Calculated properties

rev-vdW-DF2 gives orthorhombic Sn2WCrS8 in Pmm2 a volume of 20.1 Å³/atom.

DFT (PBE) gives tetragonal Ga3N2As in I-4m2 a volume of 15.2 Å³/atom.

PET-MAD-S 1.6 (machine-learned potential) predicts that monoclinic AuBiTe4 in P2/m has a volume of 32.8 Å³/atom.

LDA+U predicts that BaSrTiSnO6 in Pmmm has a volume of 12.8 Å³/atom.

PET-MAD-S 1.6 (machine-learned potential) predicts that HfZrO4 in I41/a has a volume of 11.2 Å³/atom.

r2SCAN meta-GGA predicts that Ta3Ti in Fm-3m has a volume of 17.8 Å³/atom.

SevenNet-l3i5 (machine-learned potential) predicts that AuPb4 in Ccce has a volume of 29.6 Å³/atom.

PET-OMAD-S (machine-learned potential) predicts that monoclinic Zr3Ti2VC6 in C2/m has a volume of 11.1 Å³/atom.

MACE-MPA-0 (machine-learned potential) gives tetragonal ZrWTe8 in P422 a volume of 30.2 Å³/atom.

DFT (PBEsol) predicts that cubic Cs2SeBr6 in Fm-3m has a volume of 33.8 Å³/atom.

DFT (PBEsol) predicts that tetragonal Sr2HfZrO6 in P4/mbm has a volume of 13.6 Å³/atom.

When AlScO3 (Pnma) is measured, the volume is 9.30 Å³/atom (293 K, diffraction). MACE-MPA-0+D3(BJ) (machine-learned potential) predicts that trigonal AlScO3 in P3m1 has a volume of 11.2 Å³/atom.

rev-vdW-DF2 gives monoclinic SbGaSe2Te in Cm a volume of 26.3 Å³/atom.

PET-OMat-S (machine-learned potential) gives orthorhombic Nb4W2Ta3Mo in Amm2 a volume of 17.5 Å³/atom.

As measured, MgZn2 (P63/mmc) has a volume of 16.23 Å³/atom (diffraction). DFT (PBEsol) gives C14 Laves phase MgZn2 a volume of 15.8 Å³/atom.

DFT-LDA predicts that rhombohedral In4Ga4As4Bi3Sb in R3m has a volume of 28.7 Å³/atom.

Measurements on SnO2 (P42/mnm) find a volume of 11.92 Å³/atom (diffraction). DFT (PBE) predicts that anatase-type SnO2 in I41/amd has a volume of 14.2 Å³/atom.

DFT-LDA gives Cs2Pd3Se4 in Fmmm a volume of 26.7 Å³/atom.

DFT (PBE) gives rhombohedral GaAlN2 in R-3m a volume of 9.1 Å³/atom.

DFT (PBE) predicts that orthorhombic Lu3TaO7 in Cmcm has a volume of 12.6 Å³/atom.

PET-MAD-S 1.6 (machine-learned potential) predicts that Au4N3F3 in C2 has a volume of 14.7 Å³/atom.

DFT (PBE) gives InZrCN in P4/mmm a volume of 13.2 Å³/atom.

Experiment gives MgGeO3 (C2/c) a volume of 10.88 Å³/atom (293 K, diffraction). MACE-MPA-0 (machine-learned potential) predicts that monoclinic MgGeO3 in C2/m has a volume of 10.5 Å³/atom.

DFT (PBE) predicts that orthorhombic TiNbSi4 in F222 has a volume of 14.4 Å³/atom.